- SmBi3Cr4O12 (No. 6): a learned potential, Reuss's bound at 300 K, on a structure that the potential relaxed and DFT didn't MLIP-predicted bulk modulus (Reuss average) at 300 K 187.4 GPa
- Re2Os2Al3 (I4/mmm): a learned potential, Reuss's bound at 300 K, on a structure that the potential relaxed and DFT didn't MLIP-predicted bulk modulus (Reuss average) at 300 K 231.4 GPa
- PON (No. 88): a learned potential, Reuss's bound at 300 K, on a structure that the potential relaxed and DFT didn't MLIP-predicted bulk modulus (Reuss average) at 300 K 14.4 GPa [experiment: PON (alloy, I-42d): bulk modulus = 71 GPa (X-ray diffraction in a diamond anvil cell to 48 GPa)]
- OsSi2 (No. 64): a learned potential, Reuss's bound at 300 K, on a structure that the potential relaxed and DFT didn't MLIP-predicted bulk modulus (Reuss average) at 300 K 212.9 GPa
- K2Ba2Mg7Ga4F24 (Fd-3m): a learned potential, Reuss's bound at 300 K, on a structure that the potential relaxed and DFT didn't MLIP-predicted bulk modulus (Reuss average) at 300 K 60.2 GPa
- Ba4Mo6O19 (No. 197): a learned potential, Reuss's bound at 300 K, on a structure that the potential relaxed and DFT didn't MLIP-predicted bulk modulus (Reuss average) at 300 K 108.5 GPa
- Co5Be3GeSi (No. 160): a learned potential, Reuss's bound at 300 K, on a structure that the potential relaxed and DFT didn't MLIP-predicted bulk modulus (Reuss average) at 300 K 201.1 GPa
- Hf2TiTaAl3 (No. 183): a learned potential, Reuss's bound at 300 K, on a structure that the potential relaxed and DFT didn't MLIP-predicted bulk modulus (Reuss average) at 300 K 129.4 GPa
- YAlTeO6 (No. 149): a learned potential, Reuss's bound at 300 K, on a structure that the potential relaxed and DFT didn't MLIP-predicted bulk modulus (Reuss average) at 300 K 162.7 GPa
- marcasite-type OsSb2: a learned potential, Reuss's bound at 300 K, on a structure that the potential relaxed and DFT didn't MLIP-predicted bulk modulus (Reuss average) at 300 K 139.5 GPa
- Pt4Cu3Sn (No. 166): a learned potential, Reuss's bound at 300 K, on a structure that the potential relaxed and DFT didn't MLIP-predicted bulk modulus (Reuss average) at 300 K 197.1 GPa
- Sc2CoCu (No. 225): a learned potential, Reuss's bound at 300 K, on a structure that the potential relaxed and DFT didn't MLIP-predicted bulk modulus (Reuss average) at 300 K 100.4 GPa